DFT results

Within DFT (r2SCAN), orthorhombic Cd1 Cu2 Se4 Sn1 [#38] is found to have a density of 5.651 g/cm³ and a mean distance to the nearest neighbour of 2.453 Å. When Cd1 Cu2 Se4 Sn1 (tetragonal, I-42m) is measured, the density is 5.76 g/cm³. Within DFT (r2SCAN), trigonal Mo5 W1 [#164] is found to have a density of 11.70 g/cm³, a mean distance to the nearest neighbour of 2.730 Å, a lattice constant a of 4.460 Å, a lattice constant c of 5.467 Å and a mean distance from the W site to its 8 nearest neighbours of 2.732 Å. monoclinic Fe1 S2 Se2 W1 [#12] was studied in r²SCAN+rVV10, where its density equals 6.576 g/cm³, its mean distance to the nearest neighbour equals 2.425 Å, its lattice constant a equals 13.19 Å, its lattice constant b equals 3.302 Å, its lattice constant c equals 5.937 Å and its β of the conventional cell equals 115.6 °. Within HSE06+D3, rhombohedral S6 Sn1 Ti1 Zr1 [#148] (R-3 ordered phase, 100% dissimilar pairs) is found to have a density of 3.738 g/cm³, a mean distance to the nearest neighbour of 2.461 Å, a lattice constant a of 6.195 Å and a lattice constant c of 36.10 Å. tetragonal Ir8 Pt1 [#139] was studied in DFT (r2SCAN), where its density equals 22.32 g/cm³, its mean distance to the nearest neighbour equals 2.687 Å, its lattice constant a equals 8.180 Å, its lattice constant c equals 3.853 Å and its mean distance from the Pt site to its 12 nearest neighbours equals 2.750 Å. KGdO2 [R-3m] was studied in DFT (PBEsol), where its density equals 5.807 g/cm³, its mean distance to the nearest neighbour equals 2.444 Å, its lattice constant a equals 3.497 Å, its lattice constant c equals 18.50 Å and its mean distance from the Gd site to its 6 nearest neighbours equals 2.330 Å. As measured, it has a density of 5.73 g/cm³ (α-NaFeO2 type, X-ray density) and a = 3.51, c = 18.62 Å (α-NaFeO2 type, X-ray powder diffraction). tetragonal Cl6 Cs2 Sn1 [#139] (initial symmetry P4/mnc) was studied in DFT (r2SCAN), where its density equals 3.469 g/cm³, its mean distance to the nearest neighbour equals 2.731 Å, its lattice constant a equals 7.396 Å, its lattice constant c equals 10.45 Å and its shortest distance from Sn to another atom equals 2.454 Å. Within DFT (PBEsol), orthorhombic B1 Fe1 [#62] is found to have a density of 7.156 g/cm³, a mean distance to the nearest neighbour of 1.955 Å, a lattice constant a of 5.319 Å, a lattice constant b of 2.939 Å, a lattice constant c of 3.958 Å and a mean distance from the Fe site to its 7 nearest neighbours of 2.120 Å. Experiment gives it a density of 6.75 g/cm³ and a = 5.502, b = 2.948, c = 4.06 Å (300 K, diffraction, on the paper's own axes). trigonal Al3 Mo2 Nb4 [#164] was studied in DFT (r2SCAN), where its density equals 7.164 g/cm³, its mean distance to the nearest neighbour equals 2.750 Å, its lattice constant a equals 4.549 Å, its lattice constant c equals 8.334 Å and its mean distance from the Al site to its first shell of neighbours equals 2.930 Å. monoclinic Cu1 P2 Se6 W1 [#5] was studied in r²SCAN+rVV10 (remark: doubtful: a missing or small moment may come from starting with too little spin, or none), where its density equals 5.875 g/cm³, its mean distance to the nearest neighbour equals 2.303 Å, its lattice constant a equals 6.294 Å, its lattice constant b equals 11.10 Å, its lattice constant c equals 6.652 Å and its β of the conventional cell equals 107.8 °. trigonal C2 Hf2 S1 Se1 Zr2 [#156] (P3m1 ordered phase, 37% dissimilar pairs) was studied in DFT (r2SCAN), where its density equals 8.937 g/cm³ and its mean distance to the nearest neighbour equals 2.408 Å. rhombohedral Au1 Co8 Hf3 [#160] was studied in DFT (r2SCAN), where its density equals 12.44 g/cm³, its mean distance to the nearest neighbour equals 2.525 Å, its lattice constant a equals 4.849 Å, its lattice constant c equals 23.68 Å and its mean distance from the Au site to its 16 nearest neighbours equals 2.866 Å. Within hybrid DFT (HSE06), monoclinic H4 K1 Li3 Se4 [#3] is found to have a density of 2.452 g/cm³, a mean distance to the nearest neighbour of 1.892 Å, a lattice constant a of 6.318 Å, a lattice constant b of 5.946 Å, a lattice constant c of 6.991 Å and a β of the conventional cell of 101.7 °. Within DFT (r2SCAN), rhombohedral Bi2 Te3 [#167] is found to have a density of 6.913 g/cm³, a mean distance to the nearest neighbour of 3.141 Å, a lattice constant a of 7.915 Å, a lattice constant c of 21.27 Å and a mean distance from the Bi site to its 6 nearest neighbours of 3.148 Å. Measurements on Bi2 Te3 (tellurobismuthite, R-3m) find a density of 7.74 g/cm³. tetragonal Co1 In8 Y2 [#123] was studied in DFT (r2SCAN), where its density equals 7.602 g/cm³, its mean distance to the nearest neighbour equals 2.985 Å, its lattice constant a equals 4.564 Å, its lattice constant c equals 12.12 Å and its mean distance from the Y site to its 12 nearest neighbours equals 3.242 Å. orthorhombic Cu2 Hg1 Sn1 Te4 [#39] was studied in DFT (r2SCAN), where its density equals 6.562 g/cm³, its mean distance to the nearest neighbour equals 2.637 Å, its lattice constant a equals 8.831 Å, its lattice constant b equals 8.769 Å and its lattice constant c equals 12.51 Å. Measurements on Cu2 Hg1 Sn1 Te4 (tetragonal, I-42m) find a density of 6.7539 g/cm³ (calculated from lattice parameters, X-ray diffraction). orthorhombic Ni5 Pt1 Si3 [#38] was studied in DFT (r2SCAN), where its density equals 9.001 g/cm³, its mean distance to the nearest neighbour equals 2.276 Å, its lattice constant a equals 3.257 Å, its lattice constant b equals 10.41 Å, its lattice constant c equals 6.234 Å and its mean distance from the Pt site to its 4 nearest neighbours equals 2.361 Å. Within DFT (r2SCAN), tetragonal Ag1 Ge2 Zr1 [#129] is found to have a density of 7.915 g/cm³, a mean distance to the nearest neighbour of 2.759 Å, a lattice constant a of 3.862 Å, a lattice constant c of 9.690 Å and a mean distance from the Zr site to its 12 nearest neighbours of 3.008 Å. Within DFT (r2SCAN), orthorhombic Cr2 Pt1 Rh1 [#65] (remark: not the ground state; doubtful) is found to have a density of 12.89 g/cm³, a mean distance to the nearest neighbour of 2.622 Å, a lattice constant a of 5.247 Å, a lattice constant b of 7.530 Å, a lattice constant c of 2.622 Å and a mean distance from the Cr site to its 12 nearest neighbours of 2.636 Å. Ca2CPNIBr [Pm] was studied in DFT (r2SCAN), where its density equals 3.027 g/cm³, its mean distance to the nearest neighbour equals 2.227 Å, its lattice constant a equals 8.516 Å, its lattice constant b equals 4.235 Å, its lattice constant c equals 10.47 Å and its β of the conventional cell equals 91.36 °. tetragonal Ti2 V1 Zr1 [#123] was studied in DFT (r2SCAN), where its density equals 5.575 g/cm³, its mean distance to the nearest neighbour equals 2.767 Å, its lattice constant a equals 3.257 Å, its lattice constant c equals 6.678 Å and its mean distance from the V site to its 8 nearest neighbours equals 2.680 Å. Within DFT (r2SCAN), monoclinic Ga2 O3 [#12] is found to have a density of 5.592 g/cm³, a mean distance to the nearest neighbour of 1.849 Å, a lattice constant a of 14.83 Å, a lattice constant b of 3.089 Å, a lattice constant c of 8.588 Å and a β of the conventional cell of 122.0 °. As measured, Ga2 O3 (hexagonal) has a density of 6440 kg/m³. Within DFT (PBEsol), orthorhombic Pd3 Se2 [#63] is found to have a density of 9.448 g/cm³, a mean distance to the nearest neighbour of 2.553 Å, a lattice constant a of 3.569 Å, a lattice constant b of 12.13 Å, a lattice constant c of 7.751 Å and a mean distance from the Pd site to its first shell of neighbours of 2.752 Å. Within hybrid DFT (HSE06), Pb2FeNbO6 [Fm-3m] (+0.8% uniaxial strain along [110]) (remark: not the ground state) is found to have a density of 8.593 g/cm³, a mean distance to the nearest neighbour of 2.146 Å, a shortest distance from Fe to its first shell of neighbours of 2.007 Å, a longest distance from Fe to its first shell of neighbours of 2.023 Å and a mean transverse strain of -0.224 %. As measured, unstrained PbNb0.5Fe0.5O3 (alloy, rhombohedral perovskite, R3m) has a density of 8.47 g/cm³ (ceramic, 298 K, X-ray density, X-ray diffraction).